Benchmark for C2H7N (P21/c)

Volume. Calculations give 7.14 Å³/atom with r²SCAN+rVV10. Experiment gives 8.25 Å³/atom (180 K, diffraction) and 7.98 Å³/atom (150 K, diffraction).